First-principles data

PBE+D3(BJ) predicts that MoTaS4 (space group P-6m2) has a unit cell dimension a of 3.228 angstrom and a c lattice constant of 11.99 angstrom. r2SCAN meta-GGA predicts that a (010) thin film of ordered Ta₀.₂₅Nb₀.₇₅Ru (about 12 Å thick (on the ordered crystal's own axes), with Ti for the outermost Nb) has a work function φ of 3.61 eV. SevenNet-0 (machine-learned potential) gives tetragonal ordered Mg₀.₅Zn₀.₅Ni₂O₄ (space group I4̄, #82) (remark: doubtful: the cell and its end members may not have kept one structure) an excess enthalpy over a mechanical mixture of I41/a MgNi₂O₄ and I41/a ZnNi₂O₄ of -1.428 meV atom⁻¹. DFT-LDA predicts that the neutral point defect Sn_Si (site 4 of 13) in monoclinic Si₁₃Sn (space group Cm, #8) (42-atom cell, Sn-rich) (remark: doubtful: it includes the strain energy of another functional's geometry) has an E_f of 0.33 eV. DFT-LDA predicts that the trigonal MnSb₂Si(112̄0) surface (space group P3m1, #156) (6.0 Å film) (remark: doubtful: it includes the strain energy of another functional's geometry) has an E_surf of 0.50 J m-2. RPBE gives the rhombohedral Al₅AsN₂P₂(112̄0) surface (space group R3m, #160) (7.1 Å film) a CBM depth below vacuum of 3.64 eV. DFT (PBEsol) gives the point defect N_O (next to 4 Zn) in tetragonal ordered Mg₀.₂₅Zn₀.₇₅O (space group P4̄m2, #115) (1 in 16) (remark: doubtful) a M_tot per cell of 0.333 μB and a max. atomic spin moment m_s of 0.124 μB. DFT (PBEsol) predicts that HfTiO4 (space group P21/m) has a formation energy per atom of -3.37 eV/atom. Experimentally, HfTiO4 (orthorhombic alpha-PbO2 type, disordered, Pbcn) has a formation enthalpy of -2034 kJ/mol, or -3.513 eV/atom (powder, 298 K, oxide-melt solution calorimetry with tabulated oxide enthalpies). DFT (PBE) gives TiSnTe4 (space group Imma) a unit cell dimension a of 7.684 angstrom, a b of 8.410 angstrom, a c lattice constant of 11.86 angstrom, a theoretical density of 5.867 g/cc, an average nearest-neighbor distance of 2.825 angstrom and a closest atom–atom distance of 2.787 angstrom. PET-MAD-S 1.6 (machine-learned potential) predicts that trigonal C₂SiTa (space group P3m1, #156) has a bulk modulus B of 207 GPa. PBE+D3 predicts that the (110) surface of SnGeO4 (space group I41md) (7.0 Å film) has an ionization potential (IP) of 7.88 eV. MACE-MPA-0 (machine-learned potential) predicts that monoclinic N₅Sc₄Y (space group C2/m, #12) has a softest optical mode frequency at q = 0 (negative if unstable) of 166.9 cm⁻¹.